First-principles data

spinel CuRh2S4 [Fd-3m]; r2SCAN+D4; cell length a: 9.764 Å [observed: a = 9.72 Å (spinel)]
YbPO4 [I41/amd]; MS2 (remark: in its own antiferromagnetic order); magnetization M: 0.00 μB per atom
chromite (Cr2FeO4); PBE0; calculated smallest direct band-gap energy Eg,dir: 3.92 eV [observed: Cr2FeO4 (Fddd): band gap 2.5 eV (single crystal, 10 K, optical conductivity onset from reflectivity)]
YAP (AlO3Y); BLYP; effective isotropic shear modulus μ: 106 GPa; E (polycrystalline average): 267 GPa; effective isotropic Poisson ratio: 0.255; elastic tensor component C11: 284 GPa; elastic tensor component C12: 127 GPa; elastic tensor component C13: 106 GPa
BiO8Se2V [P2_1/c, monoclinic]; PBE+U (remark: it relaxed far from the starting structure); calculated bandgap energy: 2.57 eV
Ca2N [R-3m, rhombohedral]; revTPSS; average volume per atom: 23.9 Å³/atom [observed: volume 24.02 Å³/atom (298 K, diffraction)]
B10Ba2O17 [P-1, triclinic]; HSE06 (remark: it relaxed far from the starting structure); calculated smallest direct band-gap energy Eg,dir: 7.58 eV
LiGdF4 [I41/a]; BLYP; static dielectric constant κ: 8.8
BFe14Y2 [P4_2/mnm, tetragonal]; RPBE; magnetization M: 1.86 μB per atom [observed: saturation moment per atom 1.79 μB]
L12 ErPt3; BLYP; formation enthalpy: -1.11 eV atom⁻¹ [observed: formation enthalpy -374.4 kJ/mol, or -0.9701 eV/atom (powder, direct synthesis calorimetry)]
orthorhombic FeLuO3; GGA-PBE; cell length a: 5.601 Å; lattice parameter b: 7.632 Å; unit-cell parameter c: 5.212 Å [observed: a = 5.215, b = 5.554, c = 7.564 Å (orthorhombic perovskite, Pbnm setting, powder XRD, on the paper's own axes)]
chalcopyrite AgAlSe2; revTPSS; average volume per atom: 24.6 Å³/atom [observed: volume 23.83 Å³/atom (diffraction)]